DFT results

## C3H5N3O8 (Cmc21), at 8 GPa
rVV10 results
remark: without LO-TO splitting
maximum zone-center phonon frequency (no LO-TO splitting): 3190 cm^-1

## LaZr (Pm-3m), on the lattice of LaIn
r2SCAN results
DOS within ~0.2 eV of EF: 1.637 states/eV per atom
Fermi-surface average of vF: 2.677 10⁵ m/s

## Lu2Ge2O5 (P-3m1), on the lattice of Sc2Ge2O5
HSE06 results
computed energy gap: 1.56 eV

## Li4WO5 (I4)
DSH results
computed energy gap: 6.40 eV
observed: Li4WO5 (P-1): optical gap = 4.12 eV (powder, absorption onset in UV-Vis diffuse reflectance)

## YNiAlGa (Cmc2_1)
PBEsol results
θD from elastic constants: 396.7 K

## Ge2Ga2S5 (P-3m1)
r2SCAN+rVV10 results
a-axis length: 3.630 Å
unit cell dimension c: 14.97 Å
ρ_calc: 4.325 g/cm³
average nearest-neighbor distance: 2.502 Å

## MgNSe3 (R-3)
r2SCAN+D3(BJ) results
volume per atom: 20.0 A^3/atom

## Ge2S2SeTe (Pm), +1.5% biaxial strain in the (100) plane, other dimensions held
rev-vdW-DF2 results
DOS within ~0.2 eV of EF: 0.316 states/eV per atom
average in-plane stress (tensile positive): 1.973 GPa